Task: estimate the r2SCAN+rVV10 result for TiHf4N4 in I4/m, tetragonal.
Answer: calculated band-gap energy 0.00 eV

Q: What does r2SCANh give for Ba16AsP7O24N8 in Cm, monoclinic?
A: The calculated band-gap energy is 4.81 eV.

Experiment gives AgSbSe2 (Fm-3m) a band gap of 0.58 eV (298 K).
Task: estimate the HSE06 with spin-orbit coupling result for silver antimony diselenide in R-3m, rhombohedral.
Answer: calculated band-gap energy 0.22 eV

Task: estimate the DFT-HSE06 result for LiMgAsO4 in Pnma.
Answer: calculated band-gap energy 5.81 eV

Q: What does DFT-HSE06 give for VNb3Gd12O28 in C2/m, monoclinic?
A: The calculated band-gap energy is 3.06 eV.

Q: What does DFT-HSE06 give for Sn2Te5 in C2/m?
A: The calculated band-gap energy is 0.77 eV.

Task: estimate the r2SCAN+rVV10 result for Ca2Cl3F in Ibam.
Answer: calculated band-gap energy 5.44 eV

Experiment gives LaSbOSe2 (P4/nmm) a band gap of 1.0 eV (powder, diffuse reflectance).
Task: estimate the GW (G0W0@HSE06) result for LaSbOSe2 in P21/m, monoclinic (start: HSE06).
Answer: calculated band-gap energy 0.40 eV

Measurements on TiO2 (I41/amd) find a band gap of 3.2 eV (anatase, bulk).
Task: estimate the r2SCAN+U+rVV10 result for anatase (titanium(IV) oxide).
Answer: calculated band-gap energy 2.69 eV

When MnFe2O4 (Fd-3m) is measured, the band gap is 1.5 eV (nanostructure, 6 nm, diffuse reflectance).
Q: What does r2SCAN+U give for spinel manganous ferrite in Fd-3m, cubic?
A: The calculated band-gap energy is 1.03 eV.

Experiment gives Bi3In5 (I4/mcm) a band gap of 0 eV (tetragonal, a metal, no gap).
Task: estimate the DFT-PBEsol result for Bi3In5 in I4/mcm, tetragonal.
Answer: calculated band-gap energy 0.00 eV

Task: estimate the HSE06+D3 result for In2GeSe in I-42d, tetragonal.
Answer: calculated band-gap energy 0.61 eV

Q: What does G0W0 with spin-orbit coupling give for AlCdAgTe3 in Cm, monoclinic?
A: The calculated band-gap energy is 1.46 eV.

Q: What does r2SCAN+rVV10 give for Bi5Se8 in F-43m, cubic?
A: The calculated band-gap energy is 0.00 eV.

Q: What does HSEsol give for Rb24CaCd7I40 in I-4m2?
A: The calculated band-gap energy is 3.60 eV.

Q: What does G0W0 with spin-orbit coupling give for Bi2O5S in P1, triclinic?
A: The calculated band-gap energy is 3.16 eV.

When Sb2Se3 (phase not stated) is measured, the band gap is 1.2 eV (direct, approximate value).
Q: What does r2SCAN+D4 give for rhombohedral diantimony triselenide in R-3m, rhombohedral?
A: The calculated band-gap energy is 0.22 eV.

Q: What does DFT-HSE06 give for bismuth tungsten oxide in Aea2, orthorhombic?
A: The calculated band-gap energy is 3.09 eV.

Q: What does DFT-r2SCAN give for GaCuDy in C2/m, monoclinic (remark: 4f levels left out)?
A: The calculated band-gap energy is 0.00 eV.

Task: estimate the PBE0 result for PtMg4Ca7O12 in P3m1, trigonal.
Answer: calculated band-gap energy 3.56 eV